Calculated properties

HSE gives BaSrMgIrO6 (F-43m) a theoretical E_gap of 1.52 eV.

HSE predicts that MgGa2SiN4 (I-42m) has a theoretical E_gap of 4.19 eV.

HSE gives Tl3Er7In6O24 (R-3) (remark: 4f levels left out) a theoretical E_gap of 2.65 eV.

HSE predicts that HgAl2S2 (P-6m2) has a theoretical E_gap of 1.13 eV.

r²SCAN predicts that Ba2BiAlTe5 (Pnma) has a theoretical E_gap of 1.80 eV.

r2SCAN+rVV10 gives Bi2O3 (Pbca) a theoretical E_gap of 2.57 eV. When Bi2O3 (phase not stated) is measured, the band gap is 2.8 eV (n-type electrode).

HSE gives RaCa2Sn3Te3O18 (P312) a theoretical E_gap of 4.54 eV.

r2SCAN+rVV10 predicts that alpha-Li2IrO3 has a theoretical E_gap of 0.47 eV. Experimentally, Li2IrO3 (C2/m) has a band gap of 0.34 eV (optical conductivity onset).

r2SCAN+U predicts that La2VO5 (Pnma) has a theoretical E_gap of 1.28 eV.

r2SCANh gives MgS2 (Pa-3) a theoretical E_gap of 3.50 eV.

r2SCAN+rVV10 predicts that LiSi3As3 (C2/m) has a theoretical E_gap of 1.73 eV.

HSE predicts that Ba2La2Nd2Mg3HfTa2O18 (P-1) (remark: 4f levels left out) has a theoretical E_gap of 5.68 eV.

HSE gives Cs3AsTe3 (P21/c) a theoretical E_gap of 1.69 eV.

r2SCAN+rVV10 predicts that K2PtTe (P63/mmc) has a theoretical E_gap of 0.00 eV.

r²SCAN predicts that Sr3LaTi4N8 (Cmm2) has a theoretical E_gap of 0.00 eV.

r²SCAN gives Rb2Au5In8 (P-3m1) a theoretical E_gap of 0.00 eV.